Crystal & Space group & System & Method & Remark & Result & experiment \\
\hline
Co1 Mn3 Ni4 & P4/mmm, No. 123 & - & SCAN & - & magnetization M 1.82 μB/atom & - \\
Ti7Sn & I4/mmm & - & r²SCAN & doubtful & average volume per atom 17.8 Å³ per atom & - \\
Ta5W2 & I4/mmm & - & PET-OMAD-S (machine-learned potential) & - & average volume per atom 17.1 Å³ per atom & - \\
Hf1 Pd2 Se6 & C2/m, No. 12 & same cell size and shape as PtPd$_{2}$Se$_{6}$ & r2SCAN+SOC & - & computed electronic band gap 0.00 eV & - \\
Mo1 N2 W1 & R$\bar{3}$m, No. 166 & - & MACE-MPA-0 (machine-learned potential) & - & formation energy from the elements 0.01 eV per atom & - \\
magnesium hexafluorogermanate & P$\bar{3}$1c, No. 163 & - & PBEsol & - & formation energy from the elements -2.88 eV per atom & - \\
Au2 Pd3 Ti1 & Cmmm, No. 65 & - & PBEsol & without LO-TO splitting & highest phonon wavenumber at q = 0 (without LO–TO splitting) 228 cm-1 & - \\
Al1 Ba1 Li1 Zn1 & R3m, No. 160 & - & vdW-DF & - & computed electronic band gap 0.00 eV & - \\
Al2 Cu1 In1 O4 & P$\bar{6}$m2, No. 187 & - & PBEsol & - & softest optical mode frequency at q = 0 (negative if unstable) 58.21 cm-1 & - \\
C$_{7}$H$_{6}$ClNO$_{4}$S & P$\bar{1}$, No. 2 & - & HSE12 & - & computed electronic band gap 4.04 eV & - \\
ilmenite-type magnesium metagermanate & - & +1% axial strain along [0001] at fixed cross-section & HSE06 & - & computed direct band gap 6.079 eV; hole effective mass m$_{h}$* harmonically averaged over directions 1.554 m_0; ΔE vs. the undeformed cell 0.786 meV per atom; uniaxial stress (+ tensile, − compressive) 3.106 GPa & unstrained MgGeO3 (Pbca): optical gap 5.68 eV (polycrystal, 295 K, diffuse reflectance) \\
Al2 Ge1 Mg1 N4 & I$\bar{4}$2m, No. 121 & - & PBEsol & - & modulus of rigidity (Hill average) 97.56 GPa; VRH Young's modulus 248.3 GPa; elastic stiffness constant C$_{11}$ 263.4 GPa; elastic stiffness constant C$_{12}$ 132.4 GPa; elastic stiffness constant C$_{13}$ 152.6 GPa & - \\